| formula | symmetry | system | functional | remark | average volume per atom [Å³ per atom] | observed |
|---|---|---|---|---|---|---|
| C<sub>20</sub>H<sub>14</sub>N<sub>2</sub>O<sub>8</sub> | P-1 | P = 4 GPa | SevenNet-l3i5+D3(BJ) (machine-learned potential) | - | 7.9 | C20H14N2O8 (P-1) at ambient pressure: volume 9.84 Å³/atom (296 K, diffraction) |
| Ba2IrO4 | I4/mmm | +1% biaxial strain in the (001) plane | rev-vdW-DF2 | - | 15.9 | - |
| SrNiSO<sub>6</sub> | P312 | - | GGA-PBEsol | - | 11.4 | - |
| TiScO<sub>3</sub> | Pm-3m | - | GGA-PBEsol | - | 11.0 | - |
| Al<sub>2</sub>TeO<sub>6</sub> | P-31m | (11-20) in-plane biaxial strain of +3% | r²SCAN | - | 9.6 | - |
| TiMnCo<sub>6</sub> | P4/mmm | (001) in-plane biaxial strain of +1.5% | GGA-PBEsol | doubtful | 10.7 | - |
| InAu2Bi | P-1 | - | r²SCAN | - | 24.1 | - |
| GeSi<sub>5</sub> | P3m1 | - | GGA-PBEsol | - | 20.4 | - |
| TaMoRuCo4Rh | Amm2 | -3% uniaxial strain along [100] | GGA-PBEsol | - | 12.1 | - |
| 1T-TiSe<sub>2</sub> | - | - | rev-vdW-DF2 | - | 21.4 | volume 21.80 Å³/atom (diffraction) |
| Sb<sub>4</sub>Te<sub>3</sub> | R-3m | uniaxial strain ε = -1.5% along [11-20] | N12 | - | 31.7 | - |
| CaCdOS | P6<sub>3</sub>mc | uniaxial strain ε = +1% along [0001] | GGA-PBEsol | - | 19.2 | - |